Simulation summary

HSE06 gives Al4CO4 (aluminum tetraoxycarbide) [Cmc21, orthorhombic] (ε_[010] = +2%, uniaxial) a calculated bandgap of 5.2 eV.

HISS+SOC gives NbIr [Cmcm, orthorhombic] a calculated bandgap of 0.0 eV. Experimentally, NbIr (phase not stated) has a band gap of 0 eV (a metal, no gap).

LDA gives chalcopyrite ZnGeAs2 [I-42d] a calculated bandgap of 0.2 eV. Measurements on it find a band gap of 1.15 eV (chalcopyrite, at Γ).

LAK predicts that Co2FeSi [Fm-3m, cubic] (-3.6% uniaxial deformation along [001], cell otherwise fixed) has a calculated bandgap of 0.0 eV.

PBEsol predicts that Mg2Zn3S3Se2 [R3m] has a calculated bandgap of 1.5 eV.

vdW-DF-cx gives Mg6ZnO7 [I4/mmm, tetragonal] a calculated bandgap of 3.0 eV.

B3LYP predicts that BaSrAlTaO6 [F-43m, cubic] has a calculated bandgap of 5.5 eV.

HSE06 gives MgAg2SiS4 [I-4, tetragonal] a calculated bandgap of 3.0 eV.

HSE06 predicts that GeSi11 [P3m1, trigonal] has a calculated bandgap of 1.0 eV.

HSE06 predicts that BaCuSn3 [I4mm, tetragonal] ((100) in-plane biaxial strain of +1%) has a calculated bandgap of 0.0 eV.

HSE06 predicts that cubic KBH4 [F-43m] has a calculated bandgap of 7.5 eV.

HSE06 predicts that ZrTiSi [Ima2, orthorhombic] has a calculated bandgap of 0.0 eV.

GW (G₀W₀@HSE06) gives RbKZnO2 [I4mm] a calculated bandgap of 4.6 eV.

HSE06 predicts that BaAgGaSn2 [I-4m2, tetragonal] has a calculated bandgap of 0.0 eV.

rSCAN gives ZrS2 (zirconium(IV) sulfide) [P63mc, hexagonal] ((0001) in-plane biaxial strain of -1.5%) a calculated bandgap of 1.3 eV. In the lab, unstrained ZrS2 (P-3m1) shows a band gap of 1.82 eV.

PBEsol+D3(BJ) gives ordered AgAlSeTe0.5S0.5 [P1, triclinic] (at 4 gigapascals) a calculated bandgap of 1.3 eV.

vdW-DF2 gives CrF4 [P21/c] (remark: doubtful: the gap is so narrow that the bands may be crossed or inverted) a calculated bandgap of 0.0 eV.

PBE0 gives KLaO2 [P63/mmc, hexagonal] a calculated bandgap of 5.9 eV.

r²SCAN predicts that NbCoMo4 [Cmm2, orthorhombic] (keeping the NbWMo4 lattice) has a calculated bandgap of 0.0 eV.

HSE06 predicts that half-Heusler TiPtGe [F-43m] (-1.5% biaxial strain in the (110) plane) has a calculated bandgap of 1.6 eV.

DD-r2SCANH predicts that Na3InI2Cl4 [P-1, triclinic] has a calculated bandgap of 4.7 eV.

HSE06 predicts that Ba2BiNbO6 [C2/m, monoclinic] has a calculated bandgap of 3.1 eV. In experiments on Ba2BiNbO6 (double perovskite, R-3), the band gap is 2.8 eV (film, 300 K, UV-vis-NIR absorption).

HSE06 gives Hf2Zr2TiCrN6 [C2, monoclinic] (remark: not the ground state) a calculated bandgap of 0.0 eV.

HSE06 predicts that Cs2KLaCl6 [Fm-3m, cubic] has a calculated bandgap of 6.4 eV.

BEEF-vdW predicts that TlGa2AlAs4 [I-42m, tetragonal] has a calculated bandgap of 0.0 eV.

HSE06 predicts that Zr4ZnC2Sb [P-6m2, hexagonal] (keeping the Zr4SnC2Sb lattice) has a calculated bandgap of 0.0 eV.

rev-vdW-DF2 predicts that BaPtInSn2 [Imm2, orthorhombic] ((001) in-plane biaxial strain of +0.8%) has a calculated bandgap of 0.0 eV.

GW (G₀W₀@HSE06) predicts that BiF3 (bismuth fluoride) [Cmcm, orthorhombic] has a calculated bandgap of 7.7 eV.

HISS predicts that Ti4C3O [Cmmm, orthorhombic] has a calculated bandgap of 0.0 eV.

HSE12s gives Nb2W3Al [R-3m] a calculated bandgap of 0.0 eV.

HSE06 gives Sr3CaBr8 [I4/mmm] (+1.5% uniaxial strain along [001]) a calculated bandgap of 5.1 eV.

PBEsol gives ScInSnAl [Pmmm] a calculated bandgap of 0.0 eV.